First-principles data

Compound & Space group & Case & Functional & Remark & Result & lab value \\
\hline
Ba₂PtZnN & P4/mmm, no. 123 & - & SevenNet-l3i5 (machine-learned potential) & - & energy of formation -0.5 eV per atom & - \\
Sn₂Pb₂SSe₂Te & Pmm2, no. 25 & - & PET-MAD-S 1.6 (machine-learned potential) & - & energy of formation -0.5 eV per atom & - \\
RbLiCdO₂ & P3m1, no. 156 & - & r²SCAN & - & hole mass (harmonic mean over directions) 1.077 m_e & - \\
HfZr2Rh6Ga3 & Immm & at 7.5 GPa & r²SCAN & - & lattice constant a 4.168 Å; lattice constant b 6.873 Å; lattice constant c 12.49 Å; density 11.02 g/cm³; mean distance to the nearest neighbour 2.692 Å; shortest distance from Ga to its first shell of neighbours 2.687 Å & - \\
CdIn₂SiO₆ & R3̄, no. 148 & - & r²SCAN & - & hole mass (harmonic mean over directions) 1.586 m_e & - \\
SrAuSi & I4̄m2, no. 119 & - & GGA-PBEsol & - & density of states within about 0.2 eV of the Fermi level 0.537 states/eV per atom; shear modulus (Hill average) 29.11 GPa; Young's modulus (Hill average) 76.46 GPa; elastic constant C11 99.39 GPa; elastic constant C12 36.80 GPa; elastic constant C13 56.27 GPa & - \\
AgBiOSe & P4/nmm, no. 129 & under biaxial strain of -1.5% in the (110) plane & GGA-PBEsol & - & lowest optical phonon at the zone centre (negative if imaginary) 41.04 cm⁻¹ & - \\
Ag₄Ta₂AsPO₁₂ & P1, no. 1 & - & GGA-PBEsol & - & bulk modulus 67 GPa & - \\
Rh₂ZnIn & P4/mmm, no. 123 & - & DFT-LDA & - & energy of formation -0.4 eV per atom & - \\
indium(II) telluride & R3m, no. 160 & under biaxial strain of -1.5% in the (0001) plane & r2SCAN+D4 & - & calculated band gap 0.9 eV & unstrained InTe (I4/mcm): band gap = 0.22 eV (polycrystal, optical absorption) \\
monochlorogermane & Cmc2₁, no. 36 & 4.5 GPa & GW (G0W0@HSE06) & - & calculated smallest direct gap 7.564 eV & - \\
AlPdGa & P-6m2 & - & HSE & - & calculated band gap 0.0 eV & - \\
B2AsSb & R3m & +2.4% biaxial strain in the (0001) plane & TM & - & calculated band gap 0.7 eV & - \\
AlBAs₂ & P4̄m2, no. 115 & uniaxial strain ε = -1.6% along [001] & r²SCAN & - & mean transverse strain 0.468 % & - \\
caesium lithium sulphate & F4̄3m, no. 216 & - & HSE06+BSE & - & binding energy of the lowest direct exciton 1.310 eV; refractive index at 589 nm with excitons 1.622 & - \\
SrCaYAgSe₄ & P2/m, no. 10 & - & GGA-PBEsol & without LO-TO splitting & top optical phonon 230 cm⁻¹ & - \\
LaRuIn₅ & P4/mmm, no. 123 & - & HISS+SOC & - & volume 24 Å³ per atom & - \\
ZrGeO4 & I-4m2 & - & r²SCAN & - & energy of formation -2.6 eV per atom & - \\
orthorhombic GeS & Pnma & +3% shear strain between [010] and [100] & optB88-vdW & without LO-TO splitting & top optical phonon 312 cm⁻¹ & - \\
FeCu4S4 & I-42m & at 3 GPa & GGA-PBEsol & - & volume 16 Å³ per atom & - \\
AsTe₂ & P2₁, no. 4 & - & r2SCAN+D3(BJ) & - & highest zone-centre vibration of the computed cell 218.2 cm⁻¹ & - \\
Ba₃SrNb₂O₉ & P3̄m1, no. 164 & uniaxial strain ∥ [112̄0]: +3%, transverse dimensions constant & GGA-PBEsol & - & calculated smallest direct gap 3.001 eV & - \\
KAgZn₃O₄ & Cm, no. 8 & under biaxial strain of +2.4% in the (010) plane & HSE & - & longest distance from Ag to its first shell of neighbours 2.347 Å; strain normal to the (010) plane -1.879 % & - \\
Ti6HfV2In3 & Cmmm & - & r²SCAN & - & density of states within about 0.4 eV of the Fermi level 1.096 states/eV per atom & - \\
Ag2B2S3Se & C2 & - & MGGAC & - & hole mass (harmonic mean over directions) 1.081 m_e & - \\
BaSrSc₄In₂Ga₂ & Amm2, no. 38 & - & PET-OMat-S (machine-learned potential) & - & lowest optical phonon at the zone centre (negative if imaginary) 60.15 cm⁻¹ & - \\
rock-salt CaO & Fm-3m & - & PBEsol0 & - & calculated smallest direct gap 6.389 eV & smallest direct gap = 6.88 eV (NaCl structure, 2 K, at X) \\
GaAl3N4 & R-3m & - & MN15-L & - & calculated smallest direct gap 5.381 eV & Al0.75Ga0.25N (alloy, wurtzite, P63mc): band gap = 5.25 eV (film, 300 K, deep-UV photoluminescence) \\
LaMnSbO₆ & P312, no. 149 & - & PBEsol+SOC & - & calculated band gap 1.5 eV & - \\
inverse perovskite Sc₃InN & - & uniaxial strain ε = -1.2% along [110] & OFR2 & - & volume 17 Å³ per atom & unstrained Sc3InN (Pm-3m): volume = 17.60 Å³/atom (diffraction) \\
ScInAl₂N₄ & R3̄m, no. 166 & under biaxial strain of -1.2% in the (0001) plane & r²SCAN & - & lattice constant a 3.021 Å; lattice constant c 30.20 Å; density 5.631 g/cm³; mean distance to the nearest neighbour 2.111 Å; shortest distance from In to its first shell of neighbours 2.274 Å; longest distance from In to its first shell of neighbours 2.274 Å & - \\
CsAuF₅ & C2/m, no. 12 & - & HSE & without LO-TO splitting & top optical phonon 615 cm⁻¹ & - \\